HfTi3Bi2P2 (P3m1) by PBEsol+DMFT -> computed bandgap energy 0.00 eV
Hf2Nb2VC5 (R-3m, no. 166), neutral point defect Vac_V, pure-element reservoirs, 40-atom supercell by r²SCAN -> formation energy 4.89 eV
PtPd3Cu3 (0001) (R-3, no. 148), 8.7-Å-thick slab by PBEsol+DMFT -> long-time d-shell moment in the paramagnet (maximum over sites) 0.067 μB, largest instantaneous d-shell magnetic moment 0.659 μB, mass enhancement m*/m 1.051
PtPd9Bi2 (P4/mmm, no. 123), point defect Zn_Pd (site 2 of 4), site fraction 1/18 by r²SCAN -> D(E) averaged from about 0.4 eV below to about 0.4 eV above EF 0.718 states/eV per atom
Zr8N3O2 (C2/m) by HSE (remark: doubtful: it includes the strain energy of another functional's geometry) -> ΔHf -1.73 eV atom⁻¹
Na3CoO2 (100) (P42/mnm, no. 136), 13.9-Å-thick slab by GGA-PBEsol -> magnetic moment per atom 0.33 Bohr magnetons per atom
Ga2Al5P4As3 (P1), neutral H interstitial, 28-atom cell by r²SCAN -> computed largest gap near EF 1.540 eV, computed E_gap (HOMO-LUMO) 0.000 eV
MgB7 (C2/m) by r²SCAN -> computed largest gap near EF 1.711 eV, computed E_gap (HOMO-LUMO) 1.711 eV; vs observed: MgB7 (Imma): band gap = 1.9 eV (single crystal, UV-vis spectroscopy)
ScFe4Ga (F-43m, no. 216), neutral point defect V_Sc, 24-atom simulation cell by r2SCAN+rVV10 -> D(E) averaged from about 0.4 eV below to about 0.4 eV above EF 0.734 states/eV per atom, spin polarization around the Fermi energy -37.66 %, net spin magnetic moment per cell 37.33 μB, maximum spin magnetic moment on a single atom 2.628 μB
Ta3W2Mo (100) (P2/m, no. 10), 11.2-Å-thick slab by vdW-DF3-opt2 (remark: doubtful: it includes the strain energy of another functional's geometry) -> surface energy per unit area 3.52 J/m²
Ru5Co (P-3m1, no. 164), point defect Cu_Co, 25% Cu substitution by GGA-PBEsol -> D(E) averaged from about 0.4 eV below to about 0.4 eV above EF 0.901 states/eV per atom, spin polarization around the Fermi energy -2.27 %, maximum spin magnetic moment on a single atom 1.198 μB
Cs2PbSn2Te4 (010) (C2/m, no. 12), 6.6-Å-thick slab by HSE -> avg. NN distance rNN 3.028 Å, film thickness measured between the outermost atomic centers 4.682 Å, separation of the closest pair of atoms 2.679 Å
BeAg2I4 (I-42m, no. 121) by GGA-PBEsol -> cell volume per atom 33.4 Å3/atom
Ti2Ta5Nb (I4/mmm, no. 139), neutral point defect V_Ta (next to 8 Ta), pure-element reservoirs, 32-atom supercell by HSE (remark: doubtful: it includes the strain energy of another functional's geometry) -> formation energy 2.50 eV
fergusonite lanthanum niobate, point defect Ag_Nb, site fraction 1/4 by SCAN+rVV10 (remark: doubtful: it includes the strain energy of another functional's geometry) -> energy of substitution 13.34 eV
LaLuO2Te (I4mm, no. 107) by SevenNet-l3i5 (machine-learned potential) -> cell volume per atom 20.4 Å3/atom
HfCu2 (10-11) (P6/mmm, no. 191), 6.7-Å-thick slab by GGA-PBEsol -> surface energy per unit area 1.89 J/m²
Pt3TeS2Se3 (Cm, no. 8), isolated sheet, 1 monolayer by HSE06+D3(BJ) (remark: doubtful) -> CBM depth below vacuum 4.00 eV
Pt4Pd5Ge4 (101) (I4/m, no. 87), 3.7-Å-thick slab by HISS (remark: doubtful: it includes the strain energy of another functional's geometry) -> surface energy per unit area 1.49 J/m²
MnBi2S4 (C2/m, no. 12) by optB86b-vdW (remark: not the ground state) -> computed largest gap near EF 0.588 eV, computed E_gap (HOMO-LUMO) 0.588 eV
LaNiO3 (Imma), neutral La vacancy, 40-atom cell by HSE -> D(E) averaged from about 0.4 eV below to about 0.4 eV above EF 0.096 states/eV per atom, spin polarization around the Fermi energy 99.94 %, net spin magnetic moment per cell 5 μB, maximum spin magnetic moment on a single atom 1.113 μB
silver copper sulfide (100) (Pnma, no. 62), 4.0-Å-thick slab by HSE -> ionisation energy 3.76 eV
TaMoN (P4/nmm, no. 129), point defect Se_N, site fraction 1/8 by HSE -> energy of substitution 5.34 eV
MgRuGa2 (P21/c) by r²SCAN -> ΔHf -0.38 eV atom⁻¹
lithium gallate (110) (I-42d, no. 122), 7.9-Å-thick slab by HISS -> ionisation energy 7.99 eV
HfZr3S8 (P2/m, no. 10), isolated sheet, 2 monolayers by HSE03 -> computed direct gap Eg,dir 1.783 eV, hole conductivity effective mass (directional harmonic mean) 0.276 m_e
La6NSe3S2 (C2/m, no. 12) by HSE -> D(E) averaged from about 0.4 eV below to about 0.4 eV above EF 0.331 states/eV per atom
Ge7Si (Pm, no. 6), neutral point defect Ge_i, 64-atom simulation cell by DFT-LDA (remark: doubtful) -> net spin magnetic moment per cell 0.002 μB, maximum spin magnetic moment on a single atom 0.000 μB
NiBi4 (P4/nbm), (100) surface, 13.0 Å film by HSE -> work function φ 3.93 eV
Sn2HfSiO6 (R3, no. 146), isolated sheet, 3 monolayers by DFT-LDA (remark: doubtful) -> CBM depth below vacuum 2.67 eV
A-type lanthanum oxide, point defect Se_O (6-fold site), site fraction 1/18 by SCAN+rVV10 (remark: doubtful: it includes the strain energy of another functional's geometry) -> energy of substitution 3.12 eV
Cr4SnS8 (110) (F-43m, no. 216), 10.6-Å-thick slab by DFT-LDA -> magnetic moment per atom 0.82 Bohr magnetons per atom